Computed values

MoGa31Sn8Sb16Te8 in Cm by r2SCAN+rVV10 (remark: the magnetic order is undecided) => net magnetization 0.0 μB per atom
Ca4TlN in Cmcm, No. 63 by r2SCAN+rVV10 => largest atomic magnetic moment 0.08 μB, magnetization 0.02 T, absolute DOS spin polarization at EF 42 %, FM stabilisation energy against the most favourable competing order 57 meV per magnetic atom
(001) Li3Ti5Ir3Pt2Sn5 surface in I-4m2, No. 119 by r2SCAN+rVV10 (remark: may be polar) => surface energy σ 2.2 J m-2
Ga2IrO6 in Pnnm, No. 58 by r2SCAN meta-GGA => formation energy per atom -1.4 eV per atom
Ni3Mn3V4O16 in C2 by r2SCAN+U => volume 11 Å³ per atom
Al2Se3 (aluminum selenide) in Cc, No. 9 by HSE06 hybrid DFT => calculated band gap 3.0 eV; vs experiment: band gap 3.1 eV
NaTlSr3O4 in R-3m, No. 166 by the study of doping limits (r2SCAN+rVV10, against HSE06's band edges) => CBM energy minus n-type Fermi-level pinning energy 0.98 eV
Al12Hf35N25 in C2/m, No. 12 by r2SCAN meta-GGA => compression modulus 200 GPa
Cu8Ni4Fe3AlS16 in I-42m, No. 121, neutral V(Cu) by r2SCAN meta-GGA => total magnetic moment change ΔM upon vacancy formation 0.01 μB
Ac2MgHfS6 in P2_1/c, No. 14 by r2SCAN+rVV10 => net magnetization 0.0 μB per atom
CuAu3Al2 in Pmn2_1, No. 31 by r2SCAN meta-GGA => compression modulus 146 GPa
Fe2Pd5Pt2 in C2/m, No. 12 by r2SCAN meta-GGA => largest atomic magnetic moment 3.52 μB, magnetization 0.83 T, absolute DOS spin polarization at EF 43 %, FM stabilisation energy against the most favourable competing order 63 meV per magnetic atom
K2CuVTe4 in Fddd, No. 70 by HSE06 hybrid DFT => calculated band gap 0.8 eV
(100) FrPaO3 surface in Pm-3m, No. 221 by r2SCAN+rVV10 (remark: may be polar) => surface energy σ 1.3 J m-2
Ti3WN4 in I-43m, No. 217 by r2SCAN meta-GGA => shear modulus G 176 GPa, Young's modulus E 443 GPa
luzonite-type In0.75Ga0.25As in P-43m, No. 215, V(As) by a hydrogen-like model (on r2SCAN+rVV10's band mass) (remark: a hydrogen-like estimate) => DD-RSH-CAM depth of the deepest anion vacancy defect level, measured from the nearer of the VBM and CBM 0.00 eV, donor level below the CBM (DD-RSH-CAM) 0.00 eV
La7NiThTa7O32 in P1 by r2SCANh => volume 13 Å³ per atom
(011) La11AgTa4O28 surface in P2/m, No. 10 by r2SCAN meta-GGA (remark: may be polar) => surface energy σ 0.9 J m-2
ScHf3C3 in P2/m, No. 10 by r2SCAN+rVV10 => net magnetization 0.0 μB per atom
Ag2HgSiS4 in I-4, No. 82, V(S) by the study of a defect in HSE06 (with r2SCAN+rVV10's lattice and size correction) => HSE06 donor charge transition level below the conduction band minimum 1.49 eV, EA − E_VBM of the defect (HSE06) 1.81 eV, HSE06 energy separation between the deepest anion vacancy level and the nearer band edge 0.50 eV
Al31Sn16SbTe16 in P2, No. 3 by HSEsol => volume 30 Å³ per atom
YAu3Zn2 in P-3m1, No. 164 by r2SCAN meta-GGA => volumetric mass density 12.11 g cm⁻³, signed distance to the hull of all other phases (positive above) 16 meV per atom, cohesive energy per atom 3.45 eV per atom, electronic density of states at the Fermi level N(EF) 0.36 per eV per atom
(100) Ni11Pt20Cu4Au4Zn3 surface in Cmmm, No. 65 by PET-MAD => non-dissociative H2O adsorption energy for structures optimised and evaluated with a machine-learning interatomic potential -0.19 eV
KDyP2O7·2H2O in P21/c, neutral O vacancy by r2SCAN meta-GGA (remark: 4f moments left out) => total magnetic moment change ΔM upon vacancy formation 0.00 μB
Ti2CN in I4_1/amd, No. 141 by r2SCAN meta-GGA (remark: 100% if the elements aren't told apart) => Wulff area fraction of the main facet family 67 %
CaNiSi in Pnma, No. 62 by r2SCAN meta-GGA => formation energy per atom -0.5 eV per atom
Pr2Pt2In in P4/mbm, No. 127 by r2SCAN meta-GGA => shear modulus G 33 GPa, Young's modulus E 88 GPa
Fe2VSi in P4_2/mmc, No. 131 by r2SCAN meta-GGA => formation energy per atom -0.3 eV per atom
Sr7MgBi4I4 in Pc by HSE06 hybrid DFT => calculated Eg^SOC 1.19 eV
SrTa4O11 in P6322, (11-20) surface by r2SCAN meta-GGA => surface energy σ 1.2 J m-2
B2 HfRh by r2SCAN meta-GGA => volumetric mass density 13.56 g cm⁻³, signed distance to the hull of all other phases (positive above) 71 meV per atom, cohesive energy per atom 6.78 eV per atom, electronic density of states at the Fermi level N(EF) 0.86 per eV per atom
Ta7Nb2Au4C6 in P2/m, No. 10 by r2SCAN meta-GGA => calculated band gap 0.0 eV